Computed values

rhombohedral Pb3HgS2Se2 (R3m) by DFT-r2SCAN -> atomic volume 34 Å3/atom
Na2ZnBr2I2 (P1) by RS-DDH -> theoretical lowest direct band-gap energy E_dir 5.777 eV
monoclinic strontium copper fluoride SrCuF6 (C2/m), at the lattice parameters of CaCuF6 by PBEsol+DMFT -> largest persistent d-electron local moment in the paramagnet 0.778 μB, largest unscreened (instantaneous) d-shell local moment 1.313 μB, effective mass enhancement 2.321
triclinic C17H10N5O8S4 (P-1) by optB86b-vdW (remark: doubtful: it includes the strain energy of another functional's geometry) -> ΔH_f -0.2 eV/atom
tetragonal La3ScPt4 intermetallic (P4/mmm) by DFT-r2SCAN (remark: doubtful) -> electronic DOS in a window of about ±0.2 eV centered on the Fermi energy 0.672 states/eV per atom
tetragonal HfZrTi6Mn4 intermetallic (I4/mmm), at 10 gigapascals by DFT-PBEsol (remark: doubtful: the average over energy may be far from the value at the Fermi level itself, and can even change the other way) -> electronic DOS in a window of about ±0.4 eV centered on the Fermi energy 1.155 states/eV per atom
orthorhombic ordered Mg0.75Zn0.25O (Cmmm) by DFT-PBEsol -> atomic volume 9 Å3/atom
orthorhombic GeSSe (I212121) by DFT-r2SCAN -> volumetric mass density 3.887 g/cm³, mean NN distance 2.279 Å, cell parameter a 5.707 Å, b-axis lattice constant 5.915 Å, c-axis length 9.296 Å, average Ge-site bond length (4 nearest neighbors) 2.300 Å; vs experiment: GeSSe (β): density 3.6 g/cm³ (after shock compression)
rhombohedral yttrium lutetium oxide YLuO3 (R-3c) by SevenNet-l3i5+D3(BJ) (machine-learned potential) -> atomic volume 14 Å3/atom
trigonal SrCaAg2AsP (P-3m1), (0001) biaxial strain, ε = +3% by PBEsol0 -> theoretical lowest direct band-gap energy E_dir 0.973 eV
rhombohedral magnesium zinc oxide Mg4Zn3O7 (R-3m), R-3m-ordered, unlike-pair fraction 43% by MACE-MPA-0+D3(BJ) (machine-learned potential) -> atomic volume 10 Å3/atom
hexagonal tantalum diboride by MACE-MPA-0 (machine-learned potential) -> atomic volume 9 Å3/atom; vs experiment: volume 8.98 Å³/atom (diffraction)